Crystal; Space group; measured; Method; Remark; Formation energy per atom [eV atom⁻¹]
cubic TiFe₄In; F-43m; -; r2SCAN+rVV10; doubtful; -0.11
monoclinic MgVPO₆; Cm; -; AM05; doubtful: it includes the strain energy of another functional's geometry; -2.31
TiFePb2O6; Fm-3m; -; TM; doubtful: it includes the strain energy of another functional's geometry; -1.83
YTiNO2; I212121; -; DFT-r2SCAN; -; -3.02
trigonal zinc nitride; P-3m1; Zn3N2 (Ia-3): formation enthalpy -23 kJ/mol (298 K, Kubaschewski thermochemical tables); PET-OMAD-S (machine-learned potential); -; 0.18
monoclinic Cu2GeS3; Cc; formation enthalpy -226 kJ/mol (298 K, EMF); PET-OMat-S (machine-learned potential); -; -0.33
tetragonal potassium cobalt fluoride; P4/mmm; -; DFT-r2SCAN; -; -2.56
orthorhombic W₂IrRh₃Al₂; Cmmm; -; SCAN; doubtful: it includes the strain energy of another functional's geometry; -0.75
orthorhombic CuAgSb₂S₄; Pmn2₁; -; optB88-vdW; doubtful: it includes the strain energy of another functional's geometry; -0.34
monoclinic IrCo₂Cu₂Al₅; C2/m; -; DFT-PBEsol; -; -0.43
TiNbGaC; Pm; -; DFT-r2SCAN; -; -0.76
orthorhombic Ba₂SrCaS₄; Imma; -; DFT (LDA); doubtful: it includes the strain energy of another functional's geometry; -2.43
rhombohedral NaScSn₂O₆; R3; -; DFT-HSE06; -; -2.21
Ca2BiI; P3m1; -; AM05; -; -1.13
Zr4MoN4; I4/m; -; PET-OMAD-S (machine-learned potential); -; -1.63
Hf2FeIr2CoGa2; P-4m2; -; MACE-MPA-0 (machine-learned potential); -; -0.60
monoclinic Be₂Si₂P₃Bi; C2; -; SCAN+rVV10; -; -0.19
orthorhombic Pd₄Ag₂Au; Immm; -; DFT-PBEsol; -; -0.04
tetragonal IrRhIn₄; P4/mmm; -; PET-OMAD-S (machine-learned potential); -; -0.20
trigonal HfTi₄Se₁₀; P-3m1; -; HSE06+D3(BJ); doubtful: it includes the strain energy of another functional's geometry; -1.31
Nb2IrCo; R-3m; -; DFT-PBEsol; doubtful; -0.12
CuAl2Se4; R-3m; -; r2SCAN+D3(BJ); -; -0.70
LaRhSiP; P4/nmm; -; DFT-HSE06; -; -1.37
orthorhombic VTiTaSi₃; Imm2; -; DFT-r2SCAN; -; -0.16